First-principles data

According to CHGNet 0.3.0+D3(BJ) (machine-learned potential), calcium orthostannate in Pbam, #55 (applied [100]–[010] shear of +1.2%) has a ΔE vs. the undeformed cell of 0.354 meV per atom and a shear stress of 0.717 GPa.

According to PBE+D3(BJ), Mg3Zn3Al4N8 in C2 (+3% uniaxial strain along [010]) has a theoretical smallest direct gap of 2.079 eV.

According to r²SCAN, a 2D form of ordered PtS0.5Se1.5 (remark: doubtful) has a CBM depth below vacuum of 4.27 eV.

According to MACE-MPA-0 (machine-learned potential), Sr2PtWO6 in I4/m, #87 has a V/N of 14.2 Å³/atom.

At the PET-OMAD-S (machine-learned potential) level, AlGa3N4 in P3m1 (-0.75% uniaxial strain along [11-20]) (remark: without LO-TO splitting) shows a highest Γ-point phonon frequency of 749 cm-1.

When HAlO2 (Pnma) is measured, the volume is 7.38 Å³/atom (diffraction). At the PET-OMat-S+D3(BJ) (machine-learned potential) level, pyrite-type HAlO2 shows a V/N of 6.8 Å³/atom.

Experiment gives CaZnF4 (I41/a) a volume of 13.00 Å³/atom (diffraction). According to PET-OMat-S (machine-learned potential), scheelite-type CaZnF4 has a V/N of 13.4 Å³/atom.

At the SevenNet-l3i5 (machine-learned potential) level, ordered K0.5Na0.5BiHf2O6 in Pmm2, #25 shows a V/N of 14.3 Å³/atom.

According to PBEsol, RhCoAl2 in P4/mmm, #123 has a formation energy per atom of -0.85 eV/atom.

At the PBE0 level, CuGa5Se8 in P-42m (on the lattice of CuIn5Se8) shows a theoretical energy band gap of 1.71 eV.

In experiments on RuTi (Pm-3m), the volume is 14.47 Å³/atom (diffraction). According to PBE, CsCl-type RuTi has a V/N of 14.6 Å³/atom.

According to PBE0@PBE, ordered Cd0.5Zn0.5S0.75Se0.25 in P3m1, #156 (under biaxial strain of +1.5% in the (0001) plane) has a theoretical smallest direct gap of 2.959 eV.

According to PBEsol, TiW3 in Cmmm, #65 has a ρ of 15.90 g cm⁻³, an average nearest-neighbour interatomic distance of 2.717 angstrom, a length of lattice vector a of 3.151 angstrom, a lattice constant b of 4.476 angstrom, a length of lattice vector c of 8.877 angstrom and a ⟨d⟩ from the Ti site to its 8 NNs of 2.733 angstrom.

At the SevenNet-0 (machine-learned potential) level, Sn2BiTaO6 in I4/m, #87 shows a frequency of the lowest Γ-point optical mode (negative values denote imaginary frequencies) of -222.4 cm-1.

At the SevenNet-0 (machine-learned potential) level, ordered PbHf0.5Zr0.5O3 in I4mm, #107 shows a formation energy per atom of -2.53 eV/atom.

According to WC, WNi in R-3m, #166 (remark: doubtful: it includes the strain energy of another functional's geometry) has a formation energy per atom of 0.22 eV/atom.

At the MACE-MPA-0 (machine-learned potential) level, TiSi2GeO8 in P-1, #2 shows an arithmetic mean of the Voigt and Reuss shear moduli of 157.2 GPa, a VRH Young's modulus of 387.2 GPa, a Poisson's ratio (Voigt–Reuss–Hill average) of 0.232, an isotropic aggregate VP of 9.820 km/s, a polycrystalline transverse sound velocity of 5.803 km/s and a Debye temperature ΘD from the average sound velocity of 919.1 K.

At the PBE0@PBE level, MgZn5O6 in P3m1, #156 (under biaxial strain of +2% in the (0001) plane) shows a theoretical energy band gap of 3.41 eV.

At the PBE level, TaW3 in Ama2, #40 shows a formation energy per atom of 0.04 eV/atom.

According to r²SCAN, Zr3Al3C5 in P6_3/mmc, #194 (+3% uniaxial deformation along [0001], cell otherwise fixed) has a D(E) averaged from about 0.4 eV below to about 0.4 eV above EF of 0.088 states/eV per atom, a ΔE vs. the undeformed cell of 12.31 meV per atom and a stress along the uniaxial loading direction (positive for tension) of 10.41 GPa.

According to SevenNet-0 (machine-learned potential), FeSi-type RuSi in P213 has a frequency of the lowest Γ-point optical mode (negative values denote imaginary frequencies) of 100.9 cm-1.

At the rev-vdW-DF2 level, Li2Co3F8 in R-3m shows a V/N of 11.5 Å³/atom.

Experimentally, NdMn2Si2 (I4/mmm) has a = 3.998, c = 10.51 Å (diffraction). According to PBEsol, NdMn2Si2 in I4/mmm has a length of lattice vector a of 3.873 angstrom, a length of lattice vector c of 10.45 angstrom, a ρ of 6.572 g cm⁻³, an average nearest-neighbour interatomic distance of 2.481 angstrom, a min. Nd–1NN distance of 3.028 angstrom and a first-shell Nd bond distance (max.) of 3.253 angstrom.

At the PBE+D3(BJ) level, ordered W0.5Mo0.5S1.5Te0.5 in P3m1, #156 (under biaxial strain of +0.8% in the (0001) plane) shows an out-of-plane strain normal to (0001) of -0.288 %.